1. MoWRhCo [Pmmm], 2 + 2 superlattice: DFT-PBEsol (remark: doubtful: differences from other cells or methods may come from unequal k-meshes, smearings or other settings) DOS within ~0.4 eV of E_F 0.737 states/eV per atom
2. CuNiZn2Ge (copper nickel zinc germanide) [P2/c], (2,2) superlattice: optB88-vdW DOS within ~0.4 eV of E_F 0.265 states/eV per atom
3. 1T-LiTiS2: SevenNet-l3i5 (machine-learned potential) mean atomic volume 16.0 A^3/atom; vs expt.: volume 16.03 Å³/atom (diffraction)
4. Ti2MgZnGa2 intermetallic [P-3m1], (2,2) superlattice: HSEsol theoretical energy gap 0.00 eV